DFT results

At the r2SCAN level, BaY2Mg9 (R-3m, no. 166) (remark: metallic, and in good metals electrons carry most of the heat) shows a B/G of 1.55, a longitudinal speed of sound of 4.99 km s⁻¹, a transverse wave speed cT of 2.94 km s⁻¹, a Debye velocity of 3.26 km s⁻¹, a Debye temp. of 321 K and a minimum lattice thermal conductivity of 0.66 W/m-K.
According to HSE06, double perovskite La2CoFeO6 (P2_1/c, no. 14) has a calculated minimum direct band gap of 3.44 eV.
At the r2SCAN with HSE06 band edges level, a Nb dopant on a Zr site (NbZr) in K2ZrGe2O7 (C2/c, no. 15) shows a spectral width of the emission at T = 300 K (h⁺ capture, initial q = 0) of 0.70 eV.
At the r2SCAN with HSE06 band edges level, interstitial Y in Y2(CN2)3 (C2/m) shows an E(+2/+1) - E_VBM of 2.61 eV and an E_CBM - E(+2/+1) of 0.96 eV.
According to r2SCAN+rVV10, a NbAs (001) [I4_1md]/ScNi2 (100) [Fd-3m] junction (remark: the work of separation and contact potential missed their lab checks) has an ideal work of separation (W_sep) of 2.61 J/m2 and a V_CPD of 0.58 eV.
According to r2SCAN with spin–orbit coupling, NbNiB2 (Pnma) (remark: The undoped crystal's own electrons and holes change the coefficient by 10 μV/K or more up to 10²¹ per cm³ at 300 K, up to 10²¹ at 600 K and up to 10²¹ at 900 K, and the second set's often at heavier doping and lower temperature too. Those values, of which some even have their sign reversed, hang on the overlap, and on giving electrons and holes the same relaxation time. r2SCAN can close a real gap) has a Seebeck coefficient S (undoped, DOS scattering, 300 K) of -1 μV/K and a Seebeck coefficient S (undoped, DOS scattering, 600 K) of -1 μV/K.
According to r2SCAN, Mg2Si2AsP3 (C2, no. 5) has a √⟨u_a²⟩ of Mg at 298 K of 0.117 angstrom, an RMS atomic displacement (Mg, b axis, 298 K) of 0.101 angstrom, a 298 K rms displacement ⟨u_c²⟩^(1/2) of magnesium atoms of 0.101 angstrom, a √⟨u_a²⟩ of Si at 298 K of 0.082 angstrom, an RMS atomic displacement (Si, b axis, 298 K) of 0.083 angstrom and a 298 K rms displacement ⟨u_c²⟩^(1/2) of silicon atoms of 0.083 angstrom.
At the r2SCAN+rVV10 level, NaCl-type SmBi shows a distance to the convex hull of 0.0 meV per atom and an E_form (SOC) of -1.172 eV/atom. Experimentally, SmBi (Fm-3m) has a formation enthalpy of -215.9 kJ/mol (powder, 300 K, direct isoperibolic reaction calorimetry).
At the r2SCAN with HSE06 band edges level, interstitial V in Bi4V2O11 (P-1) (in the growth that favours it most) (remark: further charges may be stable) shows an energy of defect formation with the Fermi level at the gap centre of 1.36 eV.
According to r2SCAN+rVV10, C16H12Cl2HgN4O2 (P-1, no. 2) has an electric field gradient Vzz at Hg of -45.6 ×10²¹ V/m², a ηQ(Hg) of 0.26, a magnitude of e²qQ/h at the Hg site of 427 MHz and a highest NQR transition frequency for Hg of 216 MHz.
At the r2SCAN with spin–orbit coupling level, FeCo3 (P2_1/m, no. 11) shows an anisotropy constant K of 0.060 MJ/m³ and a magnetic anisotropy energy (MAE) of 0.0042 meV per magnetic atom.
According to r2SCAN, the 193Ir Mössbauer spectrum of NiIrGaAl (P4mm) has a quadrupole splitting ΔEQ of Ir of 0.33 mm/s, an electric field gradient Vzz at Ir of 2.16 ×10²¹ V/m² and a ηQ(Ir) of 0.00.
At the r2SCAN+rVV10 level, a SrTiO3 (100) [Pm-3m]/Ba2ZrO4 (001) [I4/mmm] junction shows a dipole potential step across the interface of 2.99 eV.
At the r2SCAN level, the 189Os Mössbauer effect in AcOsSi2 (P2_1/m, no. 11) shows an osmium isomer shift δIS (rel. to Ir-189 source) of -0.01 mm/s, a Mössbauer quadrupole coupling of osmium of -7.93 mm/s, an electric field gradient Vzz at Os of -11.1 ×10²¹ V/m² and a ηQ(Os) of 0.34.
According to r2SCAN, VCoIr2 (P4/mmm, no. 123) has a mean spins by Hirshfeld partitioning (Co) of 1.36 μB.
According to r2SCAN, the 197Au Mössbauer effect in LaAuGa (C2/m, no. 12) has a quadrupole splitting ΔEQ of Au of 3.44 mm/s, an electric field gradient Vzz at Au of 31.5 ×10²¹ V/m² and a ηQ(Au) of 0.44.